Formula	Space group	System	Method	Average volume per atom [Å³ per atom]	expt.
Li3S8Ta4	P-3m1	-	DFT (r2SCAN)	17	-
CsRaCl3	Pnma	-	r2SCAN+rVV10	37	-
Cs2I4Pb	Fd-3m	-	DFT (PBE)	63	-
AsAuCs2	Cmcm	-	DFT (PBE)	39	-
Al3Ba2CaSi3	P-6m2	-	DFT (r2SCAN)	26	-
AlCuHf	Imma	-	DFT (r2SCAN)	16	-
Ba2La2Mn4O11	Cmmm	-	r2SCAN+U	13	-
AlMnNb	P-62m	-	DFT (r2SCAN)	16	-
LuInGa2O6	P-3m1	-	hybrid DFT (HSE06)	12	-
clinoenstatite (MgO3Si)	-	-	r2SCAN0	10	volume 10.41 Å³/atom (diffraction)
H3MoO3	R3c	-	r2SCAN+U+rVV10	9	-
AgBr6CeCs2	Fm-3m	-	DFT (r2SCAN)	38	-
Co9P	P4/m	-	DFT (r2SCAN)	11	-
Ac2NiO6Re	R-3	-	r2SCAN+U+rVV10	13	-
CoO2Rb	P4/nmm	-	r2SCAN+U	15	-
Hf2InNbO8	P2	-	r2SCANh	12	-
Bi2Cl2O4Ti	I4/mmm	-	HSE06+D3	16	-
Ruddlesden–Popper Cl2Cs2I2Pb	-	-	HSEsol	43	-
Mg2Rh2Zn3Pb	P63/mmc	no spin	DFT (r2SCAN)	18	-
NbGeSb	P4/nmm	-	DFT (PBE)	19	-
F6KV2	P4/mmm	-	DFT (r2SCAN)	14	-
IrK2NiO6	C2/c	-	r2SCAN+U	14	-
FFeO2Sr	Ima2	-	r2SCAN+U	12	-
corderoite (Cl2Hg3S2)	I213	-	DFT (r2SCAN)	26	volume 25.52 Å³/atom (diffraction)
CoHMnO4	Pm	-	DFT (r2SCAN)	8	-
CoSSc	Pnma	-	DFT (r2SCAN)	13	-
laurite (RuS2)	-	-	DFT (PBE)	15	volume 14.72 Å³/atom (diffraction)
CsNp2Se6	Immm	-	DFT (r2SCAN)	31	-
O8Sr3V2	R-3m	-	r2SCAN+U	14	volume 14.10 Å³/atom (diffraction)
BeCl3Cs	R-3c	-	r2SCAN+rVV10	39	-
Ba2MoO4	I4/mmm	-	r2SCAN+U	16	-
Cl3CsCu	P6122	-	DFT (r2SCAN)	28	volume 26.94 Å³/atom (diffraction)